Formula, Space group, Method, Cell volume per atom [Å³ per atom], lab value
GaB2P3, P3m1, r2SCAN, 14.5, -
otavite (CdCO3), -, SevenNet-l3i5 (machine-learned potential), 12.1, volume = 11.39 Å³/atom (diffraction)
zinc-blende GaAs, "F-43m, No. 216", LDA, 22.1, volume = 22.59 Å³/atom (diffraction)
KLiS, "P4/nmm, No. 129", LDA, 20.0, -